Computed values

| Compound | Symmetry | Case | expt. | Theory | Remark | Result |
|---|---|---|---|---|---|---|
| monoclinic SrH2PbO2BrCl | Cm | - | - | r2SCAN | - | lattice constant a 11.44 Å; unit cell dimension b 4.024 Å; length of lattice vector c 7.326 Å; D_calc 4.915 g cm⁻³; mean distance to the closest neighbouring atom 1.779 Å; β (conventional cell) 117.2 deg |
| rock-salt InP | Fm-3m | - | InP (F-43m): density 4.79 g/cm³ (theoretical density) | PBEsol | - | lattice constant a 5.456 Å; D_calc 5.962 g cm⁻³; mean distance to the closest neighbouring atom 2.728 Å |
| In3Al2N2P3 | R3m | +1.2% uniaxial strain along [1-100] | - | r2SCAN | - | lattice constant a 3.821 Å; length of lattice vector c 46.37 Å; D_calc 4.450 g cm⁻³; mean distance to the closest neighbouring atom 2.216 Å; shortest Al–neighbor distance in the first coordination shell 1.870 Å; longest Al–neighbour distance in the first coordination sphere 2.348 Å |
| monoclinic CuAgGeS2Te | Cm | - | - | r2SCAN | - | lattice constant a 12.99 Å; unit cell dimension b 4.015 Å; length of lattice vector c 5.837 Å; D_calc 5.260 g cm⁻³; mean distance to the closest neighbouring atom 2.355 Å; β (conventional cell) 115.4 deg |
| rhombohedral AgCuAl2 | R3m | - | - | r2SCAN | - | lattice constant a 2.850 Å; length of lattice vector c 25.45 Å; D_calc 6.272 g cm⁻³; mean distance to the closest neighbouring atom 2.622 Å |
| rhombohedral K2TlAsCl6 | R3 | - | - | r2SCAN | - | lattice constant a 7.556 Å; length of lattice vector c 19.11 Å; D_calc 3.006 g cm⁻³; mean distance to the closest neighbouring atom 2.694 Å |
| hexagonal ScTiIr | P-62m | - | - | r2SCAN | - | lattice constant a 6.548 Å; length of lattice vector c 4.386 Å; D_calc 8.720 g cm⁻³; mean distance to the closest neighbouring atom 2.613 Å |
| trigonal GaB2NAs2 | P3m1 | - | - | PBEsol | - | lattice constant a 3.317 Å; length of lattice vector c 8.187 Å; D_calc 5.433 g cm⁻³; mean distance to the closest neighbouring atom 1.879 Å; mean nearest-neighbour (NN) separation for boron 1.800 Å |
| zircon-type YVO4 | - | (001) plane strained biaxially by -1.5% | unstrained YVO4 (zircon type, I41/amd): a = 7.119, c = 6.293 Å (X-ray diffraction); unstrained YVO4 (zircon, I41/amd): density 4.23 g/cm³ (single crystal) | r2SCAN | - | lattice constant a 7.022 Å; length of lattice vector c 6.340 Å; D_calc 4.331 g cm⁻³; mean distance to the closest neighbouring atom 1.796 Å; shortest Y–neighbor distance in the first coordination shell 2.262 Å; longest Y–neighbour distance in the first coordination sphere 2.448 Å |
| monoclinic MgCd2HgTe4 | Pm | under 2 GPa | - | HSE06 | - | lattice constant a 7.859 Å; unit cell dimension b 4.568 Å; length of lattice vector c 7.875 Å; D_calc 5.972 g cm⁻³; mean distance to the closest neighbouring atom 2.776 Å; shortest Hg–neighbor distance in the first coordination shell 2.800 Å |
| orthorhombic TaNb2Sb3 | Imm2 | under 6 GPa | - | r2SCAN | - | lattice constant a 3.685 Å; unit cell dimension b 3.687 Å; length of lattice vector c 36.00 Å; D_calc 9.944 g cm⁻³; mean distance to the closest neighbouring atom 2.758 Å; shortest Sb–neighbor distance in the first coordination shell 2.753 Å |
| orthorhombic PtNO2F6 | Cmmm | under 1 GPa | - | r2SCAN+D3(BJ) | doubtful: two programs disagree under rVV10 | lattice constant a 6.488 Å |
| tetragonal FrK2TaO4 | I-42m | - | - | HSE06 | - | lattice constant a 6.528 Å; length of lattice vector c 8.434 Å; D_calc 5.047 g cm⁻³; mean distance to the closest neighbouring atom 2.231 Å |
| CsRbTl2Hg2S4 | P2 | - | - | r2SCAN | - | lattice constant a 7.425 Å; unit cell dimension b 5.777 Å; length of lattice vector c 8.196 Å; D_calc 5.465 g cm⁻³; mean distance to the closest neighbouring atom 2.671 Å; β (conventional cell) 91.58 deg |
| rhombohedral CaLa2Ir | R3m | under 4 GPa | - | r2SCAN | - | lattice constant a 4.101 Å; length of lattice vector c 27.08 Å; D_calc 6.441 g cm⁻³; mean distance to the closest neighbouring atom 3.052 Å; shortest Ir–neighbor distance in the first coordination shell 2.810 Å; longest Ir–neighbour distance in the first coordination sphere 2.827 Å |
| monoclinic In2Ga2NAs3 | Cm | - | - | r2SCAN | - | lattice constant a 12.90 Å; unit cell dimension b 3.976 Å; length of lattice vector c 6.932 Å; D_calc 5.759 g cm⁻³; mean distance to the closest neighbouring atom 2.268 Å; β (conventional cell) 99.67 deg |
| tetragonal FePdPt2 | P4/mmm | +1.5% uniaxial strain parallel to [110] | - | r2SCAN | - | lattice constant a 3.914 Å; length of lattice vector c 3.830 Å; D_calc 15.64 g cm⁻³; mean distance to the closest neighbouring atom 2.738 Å; shortest Fe–neighbor distance in the first coordination shell 2.738 Å; longest Fe–neighbour distance in the first coordination sphere 2.789 Å |
| AgInSe2 | R-3m | -0.75% biaxial strain in the (11-20) plane | AgInSe2 (α-NaFeO2 type, R-3m): a = 3.947, c = 19.884 Å (300 K, high-pressure phase, metastable at 1 bar); unstrained AgInSe2 (chalcopyrite, I-42d): density 5.81 g/cm³ (X-ray) | r2SCAN | - | lattice constant a 3.948 Å; length of lattice vector c 19.75 Å; D_calc 7.064 g cm⁻³; mean distance to the closest neighbouring atom 2.785 Å; shortest Se–neighbor distance in the first coordination shell 2.764 Å; longest Se–neighbour distance in the first coordination sphere 2.862 Å |
| orthorhombic Ca2Al3 | Immm | - | - | r2SCAN | - | lattice constant a 4.382 Å; unit cell dimension b 5.742 Å; length of lattice vector c 9.740 Å; D_calc 2.183 g cm⁻³; mean distance to the closest neighbouring atom 2.902 Å |
| monoclinic Ba2CaWO6 | C2/m | -2% uniaxial strain parallel to [001] | - | r2SCAN | - | lattice constant a 10.24 Å; unit cell dimension b 5.981 Å; length of lattice vector c 5.843 Å; D_calc 6.709 g cm⁻³; mean distance to the closest neighbouring atom 2.124 Å; shortest Ba–neighbor distance in the first coordination shell 2.757 Å |
| tetragonal Cu2As | P4/nmm | - | a = 3.788, c = 5.942 Å (Cu2Sb type) | r2SCAN | - | lattice constant a 3.779 Å; length of lattice vector c 5.873 Å; D_calc 8.000 g cm⁻³; mean distance to the closest neighbouring atom 2.460 Å |
| trigonal MoCl6 | P-31m | under 1 GPa | - | HSE06+D3 | - | lattice constant a 6.004 Å; length of lattice vector c 5.514 Å; D_calc 2.978 g cm⁻³; mean distance to the closest neighbouring atom 2.273 Å; shortest Mo–neighbor distance in the first coordination shell 2.273 Å; longest Mo–neighbour distance in the first coordination sphere 2.273 Å |
| rhombohedral KLi2P | R-3m | - | - | PBEsol | - | lattice constant a 4.281 Å; length of lattice vector c 16.32 Å; D_calc 1.614 g cm⁻³; mean distance to the closest neighbouring atom 2.639 Å |
| tetragonal RbMgAgTe2 | I-4m2 | -1% uniaxial strain parallel to [001] | - | r2SCAN | - | lattice constant a 4.560 Å; length of lattice vector c 15.44 Å; D_calc 4.891 g cm⁻³; mean distance to the closest neighbouring atom 3.060 Å; shortest Te–neighbor distance in the first coordination shell 2.858 Å; longest Te–neighbour distance in the first coordination sphere 2.858 Å |
| rhombohedral Ti2Ru3P2 | R3m | - | - | HSE06 | - | lattice constant a 4.097 Å; length of lattice vector c 20.08 Å; D_calc 7.867 g cm⁻³; mean distance to the closest neighbouring atom 2.462 Å |
| orthorhombic Y2O3 | Pbcn | under 20 GPa | Y2O3 (bcc, Ia-3) at ambient pressure: density 5.03 g/cm³ | r2SCAN | - | lattice constant a 8.007 Å; unit cell dimension b 5.576 Å; length of lattice vector c 5.695 Å; D_calc 5.898 g cm⁻³; mean distance to the closest neighbouring atom 2.169 Å; shortest Y–neighbor distance in the first coordination shell 2.169 Å |
| Sr4GeTeI2 | P2/m | -1.5% uniaxial strain along [100] | - | r2SCAN | - | lattice constant a 8.179 Å; unit cell dimension b 4.760 Å; length of lattice vector c 8.394 Å; D_calc 4.324 g cm⁻³; mean distance to the closest neighbouring atom 3.219 Å; shortest I–neighbor distance in the first coordination shell 3.485 Å |
| Heusler NbRu2Ga | Fm-3m | - | - | r2SCAN | - | lattice constant a 6.157 Å; D_calc 10.38 g cm⁻³; mean distance to the closest neighbouring atom 2.666 Å; average distance d_avg from Ga to the 8 nearest atoms 2.666 Å |
| hexagonal SnGe5 | P6_3mc | - | - | r2SCAN | - | lattice constant a 4.108 Å; length of lattice vector c 20.38 Å; D_calc 5.373 g cm⁻³; mean distance to the closest neighbouring atom 2.494 Å |
| tetragonal SnSi3 | P-4m2 | - | - | r2SCAN | - | lattice constant a 4.033 Å; length of lattice vector c 5.751 Å; D_calc 3.603 g cm⁻³; mean distance to the closest neighbouring atom 2.438 Å; shortest Sn–neighbor distance in the first coordination shell 2.562 Å; longest Sn–neighbour distance in the first coordination sphere 2.562 Å |
| KNbO3 | P4mm | -1% uniaxial strain along [001] | unstrained KNbO3 (distorted perovskite, Amm2): density 4.62 g/cm³; unstrained KNbO3 (tetragonal perovskite, P4mm): a = 4.002, c = 4.064 Å | r2SCAN | - | lattice constant a 3.982 Å; length of lattice vector c 4.066 Å; D_calc 4.636 g cm⁻³; mean distance to the closest neighbouring atom 2.096 Å; shortest Nb–neighbor distance in the first coordination shell 1.854 Å; longest Nb–neighbour distance in the first coordination sphere 2.212 Å |
| orthorhombic ZnSiN2 | Pna2_1 | - | a = 5.246, b = 6.28, c = 5.022 Å (powder XRD, on the paper's own axes) | r2SCAN | - | lattice constant a 5.235 Å; unit cell dimension b 6.253 Å; length of lattice vector c 5.022 Å; D_calc 4.908 g cm⁻³; mean distance to the closest neighbouring atom 1.812 Å; shortest N–neighbor distance in the first coordination shell 1.735 Å |